1. orthorhombic Ca2PdGe (space group Amm2, orthorhombic): LDA+SOC average DOS within approximately ±0.2 eV of the Fermi level 0.632 states/eV per atom, average Fermi velocity 3.822 10⁵ m/s
2. tetragonal Nb3Te2 (space group I4/mmm, tetragonal): r²SCAN+D3(BJ) (remark: without LO-TO splitting) highest-frequency Γ mode without LO–TO splitting 268 cm-1
3. tetragonal MgGa2Ge (space group P4/mmm, tetragonal): PBEsol+D3(BJ) (remark: doubtful) average Fermi velocity 9.321 10⁵ m/s
4. CaRhGa (space group P4/nmm): DFT (LDA) average DOS within approximately ±0.2 eV of the Fermi level 0.327 states/eV per atom
5. Hf2S3Te (space group P3m1): DFT-HSE06 average DOS within approximately ±0.2 eV of the Fermi level 0.137 states/eV per atom
6. cubic CoCu7 (space group Fm-3m, cubic): AM05 (remark: not the ground state; doubtful: it includes the strain energy of another functional's geometry) formation energy 0.1 eV atom⁻¹
7. tetragonal HfPt2Ni (space group P4/mmm, tetragonal): DFT-PBEsol (remark: without LO-TO splitting) highest-frequency Γ mode without LO–TO splitting 192 cm-1
8. LaZnAsO (space group R-3m): PBEsol+SOC computed E_g 0.8 eV; vs expt.: LaZnAsO (phase not stated): band gap = 1.5 eV (approximate)
9. tetragonal MgIn2Se4 (space group I-4, tetragonal): DFT-r2SCAN minimum optical phonon frequency ω_min at the Γ point (imaginary modes negative) 67.05 cm-1, isotropic average of the lattice thermal conductivity tensor at room temperature 4.665 W/mK, lattice thermal conductivity perpendicular to the c axis at room temperature 4.051 W/mK, phonon thermal conductivity along the c-axis at room temperature 5.894 W/mK, κ_l,avg (300 K, no isotope scattering) 4.737 W/mK
10. orthorhombic K2TeS2 (space group Cmc2_1, orthorhombic): PET-OMat-S (machine-learned potential) volume per atom 31 Å^3/atom
11. V6InSb (space group Pm-3): PET-OMat-S (machine-learned potential) B_0 146 GPa
12. trigonal Ga6N2P3As (space group P3m1, trigonal): MACE-MPA-0 (machine-learned potential) formation energy -0.2 eV atom⁻¹
13. K2O (space group P42/mnm): N12 (remark: doubtful) average high-frequency dielectric constant 3.434, directionally averaged long-wavelength refractive index 1.853
14. TiTa4 (space group R-3m), -3.6% biaxial strain in the (0001) plane: DFT-r2SCAN strain perpendicular to the (0001) plane 3.881 %
15. TaIrTiAl (space group F-43m): DFT-r2SCAN (remark: not the ground state) D_calc 11.84 g/cm3, mean nearest-neighbour distance 2.733 Å, unit-cell edge length a 6.312 Å, mean Ta-site bond distance (CN = 8) 2.733 Å
16. monoclinic TaVSi4 (space group Cm, monoclinic): MS2 (remark: doubtful: it includes the strain energy of another functional's geometry) formation energy 0.0 eV atom⁻¹
17. Tl3VSe4 (space group I-43m): DFT-PBEsol minimum optical phonon frequency ω_min at the Γ point (imaginary modes negative) 29.95 cm-1, average high-frequency dielectric constant 10.09, directionally averaged long-wavelength refractive index 3.176, birefringence Δn (n_e − n_o) 0.000
18. dehydroxylated pyrophyllite (Al2Si4O11) (space group P-1, triclinic), -0.75% [010] uniaxial strain: r²SCAN+D3(BJ) unit-cell edge length a 5.182 Å, cell length b 5.148 Å, c-axis lattice parameter 9.399 Å, D_calc 2.624 g/cm3, mean nearest-neighbour distance 1.627 Å, distance from silicon to the closest atom in its first coordination shell 1.607 Å; vs expt.: Al2Si4O11 (P-1): a = 5.191 Å (powder X-ray diffraction, on the paper's own axes)
19. LuAlTa2O8 (space group P2/m): DFT-HSE06 computed E_g 3.9 eV
20. GeSbS3 (space group R3m): DFT (LDA) formation energy -0.3 eV atom⁻¹
21. orthorhombic Hf4N4At3Br (space group Fmm2, orthorhombic): rVV10 formation energy -1.5 eV atom⁻¹
22. monoclinic Zr3GeO8 (space group C2/m, monoclinic): DFT-r2SCAN mean Zr-site bond distance (CN = 6) 2.100 Å
23. rhombohedral Sr2PtSe (space group R-3m, rhombohedral): PET-MAD-S 1.6+D3(BJ) (machine-learned potential) arithmetic mean of the Voigt and Reuss shear moduli 27.65 GPa, Hill Young's modulus E_H 68.99 GPa, c11 79.18 GPa, c12 24.11 GPa, c13 32.15 GPa, c33 74.76 GPa
24. VAu3 (space group Pm-3m): SevenNet-l3i5 (machine-learned potential) minimum optical phonon frequency ω_min at the Γ point (imaginary modes negative) 54.39 cm-1
25. tetragonal TaVMn4Ga2 (space group I4/mmm, tetragonal): PBEsol+SOC (remark: doubtful: the result may owe much to the strain of another method's geometry) average DOS within approximately ±0.4 eV of the Fermi level 0.807 states/eV per atom, maximum local spin moment 1.738 μB
26. AlGa3N4 (space group Pm-3m): PET-OMAD-S (machine-learned potential) energy of mixing ΔE_mix (reference states: AlN and GaN, both in space group Fm-3m) 21.15 meV atom⁻¹
27. tetragonal RhLi2Ga (space group P4/mmm, tetragonal): PET-MAD-S 1.6 (machine-learned potential) (remark: without LO-TO splitting) highest-frequency Γ mode without LO–TO splitting 488 cm-1
28. tetragonal Ga2AlP3 (space group I-4m2, tetragonal): DFT-PBEsol minimum optical phonon frequency ω_min at the Γ point (imaginary modes negative) 95.56 cm-1, isotropic average of the lattice thermal conductivity tensor at room temperature 45.12 W/mK, lattice thermal conductivity perpendicular to the c axis at room temperature 48.07 W/mK, κ_l,avg (300 K, no isotope scattering) 46.33 W/mK
29. Ca2Co3Cu (space group R-3m), on the lattice of Ca2Co3Au: DFT-PBEsol minimum optical phonon frequency ω_min at the Γ point (imaginary modes negative) 109.1 cm-1
30. monoclinic Zn6S5Te (space group Cm, monoclinic), +2% uniaxial deformation along [010], cell otherwise fixed: DFT-HSE06 mean nearest-neighbour distance 2.378 Å, distance from zinc to the closest atom in its first coordination shell 2.327 Å, longest center-to-vertex distance in the Zn coordination polyhedron 2.606 Å
31. rhombohedral InGaPSb (space group R3m, rhombohedral): DFT-HSE06 volume per atom 27 Å^3/atom
32. trigonal ordered SnS0.25Se1.75 (space group P3m1, trigonal), constrained to the Pt4SSe7 lattice: DFT-r2SCAN computed E_g 0.0 eV